DFT results

Compound & Space group & expt. & Theory & Result \\
\hline
trigonal InSnO$_3$ & P-31m & - & HSE06+D3(BJ) & calculated E$_g$^dir 2.673 eV; hole effective mass m$_h$* harmonically averaged over directions 0.751 m₀; Voigt–Reuss–Hill shear modulus 31.55 GPa; Hill Young's modulus E$_H$ 85.73 GPa; elastic constant C$_{11}$ 184.6 GPa; elastic constant C$_{12}$ 77.74 GPa \\
LiAgPbSnS2Se2 & P1 & - & GGA-PBEsol & v$_L$ (polycrystal) 2.906 km/s; aggregate shear-wave velocity V$_S$ 1.477 km/s; Debye temperature derived from elastic moduli 170.4 K \\
tetragonal CoNi$_3$ & I4/mmm & CoNi3 (alloy, Fm-3m): ordered moment 1.9 μB (for Co, neutron diffuse scattering) & GGA-PBEsol & average DOS within approximately ±0.2 eV of the Fermi level 1.273 states/eV per atom; mean Fermi velocity ⟨v$_F$⟩ 2.562 10⁵ m/s; spin polarization P close to the Fermi level -74.79 %; maximum spin magnetic moment on a single atom 1.730 μB \\
tetragonal RbKAu$_4$P$_2$ & I-4 & - & GGA-PBEsol & frequency of the lowest Γ-point optical mode (negative values denote imaginary frequencies) 10.49 1/cm \\